Task: estimate the DFT-PBEsol result for shandite-type Ni3Pb2Se2 (space group R-3m).
Answer: elastic constant C33 116.1 GPa, elastic constant C44 37.57 GPa, Poisson's ratio (Hill average) 0.329, longitudinal speed of sound in a polycrystal 3.329 km/s, transverse speed of sound in a polycrystal 1.682 km/s and elastic Debye temperature 213.3 K

Q: What does DFT (r2SCAN) give for WMoCuAl5 (space group P4/mmm, #123)?
A: The elastic constant C33 is 329.2 GPa, the elastic constant C44 is 118.0 GPa, the Poisson's ratio (Hill average) is 0.214, the longitudinal speed of sound in a polycrystal is 6.792 km/s, the transverse speed of sound in a polycrystal is 4.095 km/s and the elastic Debye temperature is 553.1 K.

Task: estimate the DFT-PBEsol result for LaB2C2 (space group P4/mbm, #127).
Answer: elastic constant C33 225.1 GPa, elastic constant C44 94.57 GPa, Poisson's ratio (Hill average) 0.215, longitudinal speed of sound in a polycrystal 7.873 km/s, transverse speed of sound in a polycrystal 4.743 km/s and elastic Debye temperature 695.2 K

Q: What does DFT (r2SCAN) give for ScInAlN3 (space group P3m1)?
A: The elastic constant C33 is 466.9 GPa, the elastic constant C44 is 118.3 GPa, the Poisson's ratio (Hill average) is 0.249, the longitudinal speed of sound in a polycrystal is 8.212 km/s, the transverse speed of sound in a polycrystal is 4.745 km/s and the elastic Debye temperature is 709.4 K.

Task: estimate the DFT-PBEsol result for O3-NaRhO2 (space group R-3m, #166).
Answer: elastic constant C33 162.1 GPa, elastic constant C44 56.59 GPa, Poisson's ratio (Hill average) 0.269, longitudinal speed of sound in a polycrystal 6.020 km/s, transverse speed of sound in a polycrystal 3.382 km/s and elastic Debye temperature 508.4 K

Q: What does DFT-PBEsol give for AlB2-type NbB2 (space group P6/mmm)?
A: The elastic constant C33 is 450.2 GPa, the elastic constant C44 is 232.8 GPa, the highest zone-centre vibration of the computed cell is 795.0 cm⁻¹, the Poisson's ratio (Hill average) is 0.217, the longitudinal speed of sound in a polycrystal is 9.164 km/s and the transverse speed of sound in a polycrystal is 5.511 km/s.

Q: What does DFT (r2SCAN) give for TiMoN (space group I4_1md, #109)?
A: The elastic constant C33 is 261.7 GPa, the elastic constant C44 is 98.37 GPa, the Drude plasma energy (mean over directions) is 3.243 eV, the Drude plasma energy (in the basal plane) is 3.537 eV, the Drude plasma energy (along c) is 2.556 eV and the resistivity times mean free path, ρλ (mean over directions) is 13.39 10⁻¹⁶ Ω m².

Task: estimate the DFT-PBE result for β-Mg3As2 (space group P-3m1, #164).
Answer: elastic constant C33 90.39 GPa, elastic constant C44 23.39 GPa, Poisson's ratio (Hill average) 0.313, longitudinal speed of sound in a polycrystal 4.947 km/s, transverse speed of sound in a polycrystal 2.581 km/s and elastic Debye temperature 308.8 K

Q: What does DFT-PBEsol give for IrAgNiAl3 (space group P4mm, #99)?
A: The elastic constant C33 is 165.4 GPa, the elastic constant C44 is 86.03 GPa, the Drude plasma energy (mean over directions) is 5.372 eV, the Drude plasma energy (in the basal plane) is 5.129 eV, the Drude plasma energy (along c) is 5.828 eV and the resistivity times mean free path, ρλ (mean over directions) is 14.68 10⁻¹⁶ Ω m².

Task: estimate the DFT-PBEsol result for GaBP2 (space group P-4m2, #115) (-0.5% (001) biaxial strain).
Answer: elastic constant C33 235.3 GPa, elastic constant C44 101.0 GPa, energy relative to the unstrained cell 0.679 meV/atom, mean in-plane stress, positive in tension -1.178 GPa, Poisson's ratio (Hill average) 0.217 and longitudinal speed of sound in a polycrystal 7.789 km/s

Task: estimate the DFT (LDA) result for hexagonal close-packed Mg.
Answer: elastic constant C33 73.51 GPa, elastic constant C44 19.90 GPa, Poisson's ratio (Hill average) 0.277, longitudinal speed of sound in a polycrystal 6.026 km/s, transverse speed of sound in a polycrystal 3.347 km/s and elastic Debye temperature 398.3 K
Measurements on it find a C33 of 61.7 GPa (hcp, single crystal, 298 K), a C44 of 16.42 GPa (single crystal, 298 K, adiabatic, ultrasonic pulse), a Poisson's ratio of 0.3 (acoustic wave velocities), a longitudinal speed of sound of 5770 m/s, or 5.77 km/s (mean value), a transverse speed of sound of 3.1 km/s (293 K) and a Debye temperature of 330 K (average value).

Task: estimate the DFT-PBEsol result for Ta3HfC4 (space group P4/mmm).
Answer: elastic constant C33 691.3 GPa, elastic constant C44 181.8 GPa, Poisson's ratio (Hill average) 0.223, longitudinal speed of sound in a polycrystal 6.575 km/s, transverse speed of sound in a polycrystal 3.927 km/s and elastic Debye temperature 577.8 K

Q: What does DFT-PBEsol give for ScGaPAs (space group P3m1, #156)?
A: The elastic constant C33 is 83.20 GPa, the elastic constant C44 is 7.17 GPa, the Poisson's ratio (Hill average) is 0.411, the longitudinal speed of sound in a polycrystal is 4.671 km/s, the transverse speed of sound in a polycrystal is 1.812 km/s and the elastic Debye temperature is 211.3 K.

Q: What does DFT-PBEsol give for CaPd2Ge2 (space group I4/mmm, #139)?
A: The elastic constant C33 is 152.7 GPa, the elastic constant C44 is 34.44 GPa, the Poisson's ratio (Hill average) is 0.363, the longitudinal speed of sound in a polycrystal is 4.390 km/s, the transverse speed of sound in a polycrystal is 2.033 km/s and the elastic Debye temperature is 258.3 K.
In experiments on CaPd2Ge2 (I4/mmm), the Debye temperature is 259 K (ThCr2Si2-type tetragonal, single crystal, calorimetric, low-temperature heat capacity).

Task: estimate the DFT-PBEsol result for IrRhCu6 (space group P-6m2, #187).
Answer: elastic constant C33 340.7 GPa, elastic constant C44 45.09 GPa, Poisson's ratio (Hill average) 0.410, longitudinal speed of sound in a polycrystal 4.677 km/s, transverse speed of sound in a polycrystal 1.829 km/s and elastic Debye temperature 269.2 K

Q: What does DFT-PBEsol give for tetragonal HfH2?
A: The elastic constant C33 is 184.1 GPa, the elastic constant C44 is 47.84 GPa, the Poisson's ratio (Hill average) is 0.383, the longitudinal speed of sound in a polycrystal is 4.217 km/s, the transverse speed of sound in a polycrystal is 1.835 km/s and the elastic Debye temperature is 302.8 K.